Simulation summary

DFT-PBE run on AgPb2SbTe4 in Cmmm finished: theoretical VBM–CBM gap = 0.00 eV
hybrid DFT (HSE06) run on Ge2SeS in Pm finished: theoretical VBM–CBM gap = 0.68 eV; vs experiment: Ge2SeS (alloy, Pnma): band gap 1.38 eV (polarised absorption and photoreflectance)
r2SCAN+U run on LiVMoO6 in Cm finished: theoretical VBM–CBM gap = 3.17 eV
r2SCAN+rVV10 run on GeO₆Sr₂W in No. 146 finished: theoretical VBM–CBM gap = 2.03 eV
DFT (r2SCAN) run on Cs₂ScInBr₆ (cesium scandium indium bromide) in No. 225 finished: theoretical VBM–CBM gap = 2.44 eV
evGW0 run on tetragonal scheelite BiO₄V finished: theoretical VBM–CBM gap = 3.81 eV
DD-r2SCANH with spin-orbit coupling run on CsCuThTe3 in Cmcm finished: theoretical VBM–CBM gap = 1.96 eV
G0W0 with spin-orbit coupling run on AlOI in Pca21 finished: theoretical VBM–CBM gap = 4.00 eV
hybrid DFT (HSE06) run on AsF₄Li in No. 5 finished: theoretical VBM–CBM gap = 6.57 eV
r2SCANh run on K3Mg4Se4Br3 in Cmc21 finished: theoretical VBM–CBM gap = 3.93 eV
HSE06+D3 run on Hg3Te2Br2 in I213 finished: theoretical VBM–CBM gap = 2.54 eV; vs experiment: band gap 2.7 eV (cubic)
r2SCANh run on kyawthuite (BiO₄Sb) in No. 15 finished: theoretical VBM–CBM gap = 4.31 eV